When HfNBr (Pmmn) is calculated with PBE+D3(BJ), the calculated maximum bandgap in the neighbourhood of the Fermi energy is 2.110 eV and the calculated energy of the lowest unoccupied state relative to the highest occupied state is 2.110 eV.
We ran r2SCAN on Sc2In3Al3N8 (Cm, #8) and found that its calculated maximum bandgap in the neighbourhood of the Fermi energy is 2.021 eV and its calculated energy of the lowest unoccupied state relative to the highest occupied state is 2.021 eV.
We ran r2SCAN on a neutral Zn vacancy (next to 3 S and 1 Te) in Zn2STe (R3m) (28-atom cell) and found that its calculated maximum bandgap in the neighbourhood of the Fermi energy is 1.479 eV and its calculated energy of the lowest unoccupied state relative to the highest occupied state is 0.000 eV. Experimentally, undoped ZnS0.5Te0.5 (alloy) has a band gap of 2.36 eV.
When beta-silicon nitride is calculated with HSE06, the calculated maximum bandgap in the neighbourhood of the Fermi energy is 5.851 eV and the calculated energy of the lowest unoccupied state relative to the highest occupied state is 5.851 eV. As measured, Si3N4 (amorphous) has a band gap of 5.0 eV (298 K).
We ran r²SCAN0 on Ag4Ga4S6TeSe (P1) and found that its calculated maximum bandgap in the neighbourhood of the Fermi energy is 2.721 eV and its calculated energy of the lowest unoccupied state relative to the highest occupied state is 2.721 eV.
When a neutral Mo-on-W antisite in WMoTe4 (Pmma) (24-atom cell) is calculated with GLLB-SC, the calculated maximum bandgap in the neighbourhood of the Fermi energy is 1.138 eV and the calculated energy of the lowest unoccupied state relative to the highest occupied state is 1.138 eV.
We ran LDA on neutral interstitial bromine (Br_i) in Bi2BrI5 (Cm, #8) (24 atoms per supercell) and found that its calculated maximum bandgap in the neighbourhood of the Fermi energy is 0.714 eV and its calculated energy of the lowest unoccupied state relative to the highest occupied state is 0.000 eV.
We ran r²SCAN0+D4 on calcium fluoride (CaF2) (Fm-3m, #225) and found that its calculated maximum bandgap in the neighbourhood of the Fermi energy is 10.60 eV and its calculated energy of the lowest unoccupied state relative to the highest occupied state is 10.60 eV. In the lab, it shows a band gap of 12.5 eV.
When the neutral tellurium vacancy (VTe) (site 1 of 3) in a sheet of Bi2Sb2S3Te3 (20 atoms per supercell) is calculated with HSE06@PBE, the calculated maximum bandgap in the neighbourhood of the Fermi energy is 0.586 eV and the calculated energy of the lowest unoccupied state relative to the highest occupied state is 0.586 eV.
When the neutral niobium vacancy (VNb) in Na2TaNbO6 (R-3, #148) (40 atoms per supercell) is calculated with LDA, the calculated maximum bandgap in the neighbourhood of the Fermi energy is 1.728 eV and the calculated energy of the lowest unoccupied state relative to the highest occupied state is 0.000 eV.
When a tin-for-arsenic substitution (SnAs) (site 2 of 3) in In2Al3As5 (Cm, #8) (1 of 15 replaced) is calculated with rev-vdW-DF2, the calculated maximum bandgap in the neighbourhood of the Fermi energy is 0.272 eV and the calculated energy of the lowest unoccupied state relative to the highest occupied state is 0.000 eV.
When the neutral oxygen vacancy (VO) (site 2 of 3) in GeSi3O8 (Cmmm, #65) (24 atoms per supercell) is calculated with HSE06@PBE, the calculated maximum bandgap in the neighbourhood of the Fermi energy is 4.314 eV and the calculated energy of the lowest unoccupied state relative to the highest occupied state is 4.314 eV.
We ran HSE06@PBE on the neutral sulfur vacancy (VS) in lithium thioantimonite (Li3SbS3) (R-3, #148) (28 atoms per supercell) and found that its calculated maximum bandgap in the neighbourhood of the Fermi energy is 1.530 eV and its calculated energy of the lowest unoccupied state relative to the highest occupied state is 1.530 eV.
We ran PBE on a carbon-for-phosphorus substitution (CP) (site 1 of 2) in a sheet of Ge4P2BrCl (dopant: C, 25%) and found that its calculated maximum bandgap in the neighbourhood of the Fermi energy is 0.871 eV and its calculated energy of the lowest unoccupied state relative to the highest occupied state is 0.000 eV.
When AlGaN2 (R-3m) is calculated with mBJ, the calculated maximum bandgap in the neighbourhood of the Fermi energy is 3.839 eV and the calculated energy of the lowest unoccupied state relative to the highest occupied state is 3.839 eV.
We ran HSE06@PBE on palladium thiophosphate (Pd3P2S8) (P-3m1, #164) and found that its calculated maximum bandgap in the neighbourhood of the Fermi energy is 2.544 eV and its calculated energy of the lowest unoccupied state relative to the highest occupied state is 2.544 eV. Measurements on it find an optical gap of 2.2 eV (trigonal, approximate).
When K2H4PN (Pm) is calculated with HSE06@PBE, the calculated maximum bandgap in the neighbourhood of the Fermi energy is 3.087 eV and the calculated energy of the lowest unoccupied state relative to the highest occupied state is 3.087 eV.
When the neutral selenium vacancy (VSe) (site 3 of 3) in Sn2SSe3 (P-1, #2) (24 atoms per supercell) is calculated with HSE06@PBE, the calculated maximum bandgap in the neighbourhood of the Fermi energy is 0.667 eV and the calculated energy of the lowest unoccupied state relative to the highest occupied state is 0.667 eV.
When the neutral sulfur vacancy (VS) (next to 1 Mo and 2 W) in WMo3S6Se2 (Pmm2, #25) (24 atoms per supercell) is calculated with r²SCAN+D3(BJ), the calculated maximum bandgap in the neighbourhood of the Fermi energy is 0.338 eV and the calculated energy of the lowest unoccupied state relative to the highest occupied state is 0.338 eV.
When a tungsten-for-rhenium substitution (WRe) in cesium perrhenate (CsReO4) (Fddd, #70) (1 of 4 replaced) is calculated with HSE03, the calculated maximum bandgap in the neighbourhood of the Fermi energy is 4.177 eV, the calculated energy of the lowest unoccupied state relative to the highest occupied state is 0.672 eV, the M_tot per cell is 1 μB and the largest local magnetic moment (spin contribution) is 0.252 μB.
When Ga3AlO6 (R3, #146) is calculated with HSEsol, the calculated maximum bandgap in the neighbourhood of the Fermi energy is 5.192 eV and the calculated energy of the lowest unoccupied state relative to the highest occupied state is 5.192 eV. Experiment gives Al0.5Ga1.5O3 (alloy, monoclinic beta, C2/m) a band gap of 5.15 eV (film, XPS energy loss onset).
When the neutral nitrogen vacancy (VN) (site 1 of 2) in boron nitride (BN) (P-6m2, #187) (48 atoms per supercell) is calculated with rVV10, the calculated maximum bandgap in the neighbourhood of the Fermi energy is 2.275 eV and the calculated energy of the lowest unoccupied state relative to the highest occupied state is 0.055 eV. Experiment gives undoped BN (P-6m2) an optical gap of 6.04 eV (deep-UV cryogenic micro-photoluminescence of the exciton).
We ran HSE06@PBE on a neutral Se vacancy (site 2 of 6) in a sheet of Bi3SbSe6 (20-atom cell) and found that its calculated maximum bandgap in the neighbourhood of the Fermi energy is 0.795 eV and its calculated energy of the lowest unoccupied state relative to the highest occupied state is 0.652 eV.
We ran HSE06@PBE on HfSn3O8 (Pmmm, #47) and found that its calculated maximum bandgap in the neighbourhood of the Fermi energy is 3.432 eV and its calculated energy of the lowest unoccupied state relative to the highest occupied state is 3.432 eV.
When PbSnI4 (R-3m) is calculated with PBE+D3(BJ), the calculated maximum bandgap in the neighbourhood of the Fermi energy is 1.897 eV and the calculated energy of the lowest unoccupied state relative to the highest occupied state is 1.897 eV.
We ran LDA on a neutral O vacancy in rhombohedral KNbO3 (R3m) (35-atom cell) and found that its calculated maximum bandgap in the neighbourhood of the Fermi energy is 1.497 eV and its calculated energy of the lowest unoccupied state relative to the highest occupied state is 0.000 eV.
We ran RPBE on cubic indium germanate and found that its calculated maximum bandgap in the neighbourhood of the Fermi energy is 1.513 eV and its calculated energy of the lowest unoccupied state relative to the highest occupied state is 1.513 eV. In the lab, In2Ge2O7 (C2/m) shows a band gap of 4.43 eV.
We ran PBE on a gold-for-silver substitution (AuAg) (3-fold site) in silver sulfide (Ag2S) (Cmcm, #63) (1 of 16 replaced) and found that its calculated maximum bandgap in the neighbourhood of the Fermi energy is 0.898 eV and its calculated energy of the lowest unoccupied state relative to the highest occupied state is 0.898 eV. In experiments on undoped Ag2S (α, monoclinic), the band gap is 1.0 eV (298 K, approximate value).
We ran HSE06 on MgZnO2 (P-6m2, #187) and found that its calculated maximum bandgap in the neighbourhood of the Fermi energy is 2.965 eV and its calculated energy of the lowest unoccupied state relative to the highest occupied state is 2.965 eV. Experiment gives Mg0.5Zn0.5O (alloy) a band gap of 4.5 eV (film).
We ran LDA on Ge3Si3N8 (P31c, #159) and found that its calculated maximum bandgap in the neighbourhood of the Fermi energy is 3.564 eV and its calculated energy of the lowest unoccupied state relative to the highest occupied state is 3.564 eV.
When Al5GeH18 (C2, #5) (dopants on mutually distant sites) is calculated with r²SCAN0, the calculated maximum bandgap in the neighbourhood of the Fermi energy is 2.740 eV and the calculated energy of the lowest unoccupied state relative to the highest occupied state is 2.740 eV.
We ran r²SCAN+rVV10 on Ni substituting for Al in GaAlPSb (Cm) (under -1.5% of biaxial strain in the (10-10) plane (on the ordered crystal's own axes), 1 in 9) (remark: doubtful: the moment doesn't fit the electron count, so bands are partly filled on this k-mesh) and found that its calculated maximum bandgap in the neighbourhood of the Fermi energy is 0.398 eV and its calculated energy of the lowest unoccupied state relative to the highest occupied state is 0.000 eV.